According to GGA-PBEsol, AlTiZnGa (Pmmm) (remark: without LO-TO splitting) has a highest zone-center phonon frequency of 343 cm⁻¹. Measurements on LiNO3 (R-3c) find a highest zone-centre phonon of 1385 cm⁻¹ (single crystal, polarized Raman spectroscopy). According to HSEsol, LiNO3 (lithium nitrate) (#167) (remark: without LO-TO splitting) has a highest zone-center phonon frequency of 1493 cm⁻¹. According to GGA-PBEsol, CaTi2Ga4 (I4/mmm) (remark: without LO-TO splitting) has a highest zone-center phonon frequency of 270 cm⁻¹. According to GGA-PBEsol, Sr2STe (R-3m) (remark: without LO-TO splitting) has a highest zone-center phonon frequency of 189 cm⁻¹. According to r²SCAN, ordered MgLaCuSi1.5Ge0.5 (#5) (remark: without LO-TO splitting) has a highest zone-center phonon frequency of 401 cm⁻¹. At the GGA-PBEsol level, ordered Sc0.25Ga0.25Al0.5N (#111) (remark: without LO-TO splitting) shows a highest zone-center phonon frequency of 699 cm⁻¹. According to GGA-PBEsol, Al3PAs2 (#44) (at 4 GPa) (remark: without LO-TO splitting) has a highest zone-center phonon frequency of 445 cm⁻¹. When unstrained VO2 (low-temperature phase, P21/c) is measured, the highest zone-centre phonon is 710 cm⁻¹ (infrared-active, E perpendicular to a_m, infrared spectroscopy). According to GGA-PBEsol, paramontroseite vanadium dioxide (+2% biaxial strain in the (001) plane, other dimensions held) (remark: without LO-TO splitting) has a highest zone-center phonon frequency of 624 cm⁻¹.